| Crystal | Symmetry | Case | Method | Remark | Highest Γ-point phonon frequency [cm-1] | expt. |
|---|---|---|---|---|---|---|
| CsF6HgLi | P3m1, trigonal | - | PET-MAD-S 1.6 (machine-learned potential) | without LO-TO splitting | 483 | - |
| Cs3RbLi2P2 | Pm | -3% uniaxial strain along [100] | r2SCAN | without LO-TO splitting | 513 | - |
| MnSnAl | P42/mmc | on the lattice of MnGaAl | PBEsol | without LO-TO splitting | 422 | - |
| Al3CdGe2Y3 | P-62m, hexagonal | - | PET-MAD-S 1.6 (machine-learned potential) | without LO-TO splitting | 262 | - |
| Cu2InMnSe4 | I-42m, tetragonal | - | PBEsol | without LO-TO splitting | 259 | - |
| ordered Cd0.2Zn0.8S0.6Se0.4 | R3m, rhombohedral | - | r2SCAN | without LO-TO splitting | 336 | - |
| B20 CoSi | - | +3% uniaxial deformation along [111], cell otherwise fixed | r2SCAN | without LO-TO splitting | 425 | unstrained CoSi (B20 cubic, P213): highest zone-centre phonon 423.4 cm⁻¹ (single crystal, 40 K, inelastic neutron scattering) |
| ordered In0.25Al0.75P | Pmm2, orthorhombic | - | PBEsol | without LO-TO splitting | 438 | - |